First-principles data

HSE06 hybrid DFT run on orthorhombic indium monosulfide [Pnnm], -3% [100] uniaxial strain finished: calculated minimum direct band gap = 2.616 eV, harmonic average of the effective mass of holes over crystal directions = 0.564 m0, strain energy per atom = 0.960 meV/atom, uniaxial tensile stress (negative in compression) = -0.338 GPa; vs expt.: unstrained InS (orthorhombic, Pnnm): smallest direct gap = 2.58 eV (single crystal, 10 K, optical absorption)